Computed values

PBE+U gives TlNiF6 (P-1) a max. atomic moment of 1.08 μ_B, a magnetisation μ_0M of 0.10 T and an E(lowest non-FM order) − E(FM) of 1 meV per magnetic atom.
r²SCAN predicts that AlCo3 (No. 221) has a max. atomic moment of 1.61 μ_B, a magnetisation μ_0M of 1.16 T, a magnitude of the spin polarization at the Fermi level of 31 % and an E(lowest non-FM order) − E(FM) of 87 meV per magnetic atom.
r²SCAN gives Ru5Li4Ge3 (No. 156) (remark: the magnetic order is undecided) a max. atomic moment of 0.59 μ_B, a magnetisation μ_0M of 0.00 T, a magnitude of the spin polarization at the Fermi level of 0.0 % and an E(lowest non-FM order) − E(FM) of -1 meV per magnetic atom.
In experiments on NaOsO3 (Pnma), the ordered moment is 1 μB (perovskite, for Os). r²SCAN gives NaOsO3 (Pnma) a max. atomic moment of 1.04 μ_B, a magnetisation μ_0M of 0.00 T and an E(lowest non-FM order) − E(FM) of -201 meV per magnetic atom.
r²SCAN predicts that OsIrO4 (No. 65) has a max. atomic moment of 0.25 μ_B, a magnetisation μ_0M of 0.00 T, a magnitude of the spin polarization at the Fermi level of 0.0 % and an E(lowest non-FM order) − E(FM) of -9.7 meV per magnetic atom.
r²SCAN+rVV10 predicts that Heusler AlMnRh2 has a max. atomic moment of 3.86 μ_B, a magnetisation μ_0M of 0.00 T, a magnitude of the spin polarization at the Fermi level of 0.0 % and an E(lowest non-FM order) − E(FM) of -18 meV per magnetic atom.
r²SCAN+rVV10 predicts that K2CrBr4 (C2/m) has a max. atomic moment of 3.55 μ_B, a magnetisation μ_0M of 0.00 T and an E(lowest non-FM order) − E(FM) of -5 meV per magnetic atom.
r²SCAN predicts that Co3YLi2O8 (No. 166) (remark: the magnetic order is undecided) has a max. atomic moment of 0.52 μ_B, a magnetisation μ_0M of 0.16 T, a magnitude of the spin polarization at the Fermi level of 100 % and an E(lowest non-FM order) − E(FM) of 0.0 meV per magnetic atom.
As measured, Mn2ThGe2 (phase not stated) has an ordered moment of 1.8 μB (for Mn, 80 K, approximate, common to the compound series, neutron diffraction). r²SCAN gives Mn2ThGe2 (No. 139) a max. atomic moment of 3.60 μ_B, a magnetisation μ_0M of 0.00 T, a magnitude of the spin polarization at the Fermi level of 0.0 % and an E(lowest non-FM order) − E(FM) of -135 meV per magnetic atom.
r²SCAN gives ScMnCo2Si2 (Pmn21) a max. atomic moment of 3.60 μ_B, a magnetisation μ_0M of 0.59 T, a magnitude of the spin polarization at the Fermi level of 54 % and an E(lowest non-FM order) − E(FM) of 14 meV per magnetic atom.
GGA-PBE gives EuCs4Si2Se6 (No. 5) a max. atomic moment of 6.88 μ_B, a magnetisation μ_0M of 0.17 T and an E(lowest non-FM order) − E(FM) of 0.0 meV per magnetic atom.
r²SCAN+U predicts that V3Cr5O16 (No. 5) has a max. atomic moment of 2.29 μ_B, a magnetisation μ_0M of 0.65 T, a magnitude of the spin polarization at the Fermi level of 100 % and an E(lowest non-FM order) − E(FM) of 28 meV per magnetic atom.
r²SCAN+U gives La2VTcO6 (R-3) a max. atomic moment of 1.91 μ_B, a magnetisation μ_0M of 0.00 T and an E(lowest non-FM order) − E(FM) of -210 meV per magnetic atom.
r²SCAN gives CoMnB (No. 46) a max. atomic moment of 2.80 μ_B, a magnetisation μ_0M of 1.71 T, a magnitude of the spin polarization at the Fermi level of 29 % and an E(lowest non-FM order) − E(FM) of 107.6 meV per magnetic atom.
r²SCAN+rVV10 gives CrAsO3 (No. 62) a max. atomic moment of 2.42 μ_B, a magnetisation μ_0M of 0.00 T and an E(lowest non-FM order) − E(FM) of -5 meV per magnetic atom.
r²SCAN+U+rVV10 predicts that MnFr2F5 (No. 36) (remark: the magnetic order is undecided) has a max. atomic moment of 3.27 μ_B, a magnetisation μ_0M of 0.26 T and an E(lowest non-FM order) − E(FM) of 0.0 meV per magnetic atom.